First-principles data

crystal & space group & system & experiment & method & remark & result \\
\hline
Ru$_4$MnSi$_3$ & I4/mmm & on the lattice of MnRu4Ge3 & - & GGA-PBEsol & - & total magnetic moment per atom 0.00 μ_B/atom \\
NbHfPb$_2$O$_6$ & I4mm & - & - & r²SCAN & - & formation energy from the elements -2.43 eV atom⁻¹ \\
MgHgZn2Te4 & Amm2 & - & - & HSE06 & - & volumetric mass density 5.677 g/cm3; mean nearest-neighbour distance 2.710 angstrom; a 4.465 angstrom; lattice parameter b 8.902 angstrom; lattice constant c 12.75 angstrom; mean distance between the mercury site and the 4 closest atoms 2.822 angstrom \\
MgSiAsP & P1 & P1 order with 58% unlike pairs & - & GW (G0W0 from r²SCAN) & - & calculated band-gap energy 1.95 eV \\
Ni$_5$Ti & C2/m & - & - & GGA-PBEsol & without LO-TO splitting & highest Γ-point phonon frequency 285 cm^-1 \\
21H-SiC & - & - & SiC (3C, F-43m): electronic permittivity = 6.52 (index squared extrapolated to zero photon energy, refractive index extrapolation); SiC (moissanite, P63mc): size of the birefringence = 0.043 (synthetic); SiC (phase not stated): refractive index = 2.55 & r²SCAN & - & lowest optical-branch frequency at the BZ center (negative for an imaginary mode) 46.08 cm^-1; mean clamped-ion dielectric constant 6.597; static refractive index n(0) averaged over directions 2.568; extraordinary minus ordinary refractive index 0.034 \\
Ga$_4$Al$_2$As$_3$Bi$_3$ & P3m1 & - & - & r²SCAN & - & volumetric mass density 6.018 g/cm3; mean nearest-neighbour distance 2.546 angstrom; a 4.248 angstrom; lattice constant c 20.91 angstrom; mean distance between the bismuth site and the 4 closest atoms 2.686 angstrom \\
Na$_2$ScAsSe$_2$S$_2$ & P2/m & - & - & CAM-B3LYP & - & calculated band-gap energy 4.24 eV \\
SnKAs & P6$_3$mc & - & - & SCAN & - & hole effective mass (harmonic mean over directions) 0.334 m0 \\
AuPd$_2$Pt & P4/mmm & +2% biaxial strain in the (001) plane & - & rMS-RPBEl & doubtful & strain energy per atom 4.501 meV atom⁻¹ \\
SnAuSr$_2$ & Amm2 & on the lattice of Sr2AuAl & - & GGA-PBEsol & - & polycrystalline transverse sound velocity 1.365 km s⁻¹; Θ$_D$ (elastic) 146.6 K \\
orthorhombic antiperovskite Sr$_3$SiO & - & - & band gap = 0.84 eV (powder, diffuse reflectance) & PBEsol0 & - & calculated lowest direct band-gap energy E$_{dir}$ 1.336 eV \\
AlMoO$_2$ & R$\bar{3}$m & at 4 GPa & - & mBEEF & - & cell volume per atom 10.7 Å³/atom \\
HgZn$_5$Ni$_8$Ge$_2$ & Cmmm & +0.8% biaxial strain in the (001) plane & - & GGA-PBEsol & - & cell volume per atom 12.2 Å³/atom \\
Al$_5$In$_2$P$_3$As$_4$ & R3m & at 4 GPa & - & r²SCAN & - & cell volume per atom 22.2 Å³/atom \\
LiSb3O4Br2 & Amm2 & +2% biaxial strain in the (100) plane & - & HSE06 & - & maximum distance from Br to its first-shell neighbors 4.517 angstrom; strain along the (100) plane normal -0.306 % \\